Computed values

We ran Boltzmann equation in r2SCAN+rVV10 on HgGaSbTe (R3m, rhombohedral) (remark: without scattering by electrons) and found that its κ_L anisotropy (max/min) at 300 K from the r²SCAN phonon BTE is 1.86, its 300 K lattice thermal conductivity (LTC) in the lowest-κ direction from r2SCAN Boltzmann transport calculations is 1.15 W/mK and its isotropically averaged lattice contribution to the thermal conductivity at 300 K (vdW-corrected r2SCAN) is 1.81 W/mK. We ran Boltzmann equation in r2SCAN on Cr4SiS8 (F-43m, cubic) (remark: without scattering by spins) and found that its κ_L anisotropy (max/min) at 300 K from the r²SCAN phonon BTE is 1.00, its 300 K lattice thermal conductivity (LTC) in the lowest-κ direction from r2SCAN Boltzmann transport calculations is 13.44 W/mK and its r2SCAN direction-averaged lattice thermal conductivity κ_L at 300 K is 13.44 W/mK. When Cu2HgSnSeS3 (Cm, monoclinic) is calculated with Boltzmann equation in r2SCAN (remark: without scattering by electrons), the κ_L anisotropy (max/min) at 300 K from the r²SCAN phonon BTE is 1.40, the 300 K lattice thermal conductivity (LTC) in the lowest-κ direction from r2SCAN Boltzmann transport calculations is 1.46 W/mK and the r2SCAN direction-averaged lattice thermal conductivity κ_L at 300 K is 1.84 W/mK. Measurements on VO2 (P21/c) find a thermal conductivity of 3.5 W/(m K) (polycrystal, 99% dense, 295 K, laser flash). We ran Boltzmann equation in r2SCAN on VO2(B) (C2/m) (remark: without scattering by electrons or spins) and found that its κ_L anisotropy (max/min) at 300 K from the r²SCAN phonon BTE is 1.35, its r2SCAN phonon thermal conductivity κ_ph in the direction of poorest heat conduction at 300 K is 7.29 W/mK and its lattice thermal conductivity (κ_xx + κ_yy + κ_zz)/3 at 300 K (r2SCAN, BTE) is 8.26 W/mK. We ran Boltzmann equation in r2SCAN+rVV10 on MgZnSn2As4 (I-4) and found that its κ_L anisotropy (max/min) at 300 K from the r²SCAN phonon BTE is 1.02, its 300 K lattice thermal conductivity (LTC) in the lowest-κ direction from r2SCAN Boltzmann transport calculations is 12.22 W/mK, its average frequency-normalised phonon broadening at 300 K from r2SCAN including dispersion interactions is 0.8 % and its lattice thermal conductivity (κ_xx + κ_yy + κ_zz)/3 at 300 K (r2SCAN, BTE) is 12.31 W/mK. We ran Boltzmann equation in r2SCAN on Cu3In3SiSe8 (P-4, tetragonal) and found that its κ_L anisotropy (max/min) at 300 K from the r²SCAN phonon BTE is 1.05, its 300 K lattice thermal conductivity (LTC) in the lowest-κ direction from r2SCAN Boltzmann transport calculations is 4.09 W/mK, its average frequency-normalised phonon broadening at 300 K at the r2SCAN level is 2.6 % and its lattice thermal conductivity (κ_xx + κ_yy + κ_zz)/3 at 300 K (r2SCAN, BTE) is 4.16 W/mK. When Ra2Ge (Fm-3m, cubic) is calculated with Boltzmann equation in r2SCAN (remark: without scattering by electrons; metallic, and in good metals electrons carry most of the heat; the lattice part leaves out scattering by electrons, so may be too high), the κ_L anisotropy (max/min) at 300 K from the r²SCAN phonon BTE is 1.00, the 300 K lattice thermal conductivity (LTC) in the lowest-κ direction from r2SCAN Boltzmann transport calculations is 2.21 W/mK and the lattice thermal conductivity (κ_xx + κ_yy + κ_zz)/3 at 300 K (r2SCAN, BTE) is 2.21 W/mK. We ran Boltzmann equation in r2SCAN on V2Si2O7 (P-1) (remark: without scattering by spins) and found that its κ_L anisotropy (max/min) at 300 K from the r²SCAN phonon BTE is 1.04, its 300 K lattice thermal conductivity (LTC) in the lowest-κ direction from r2SCAN Boltzmann transport calculations is 6.92 W/mK and its r2SCAN direction-averaged lattice thermal conductivity κ_L at 300 K is 7.04 W/mK.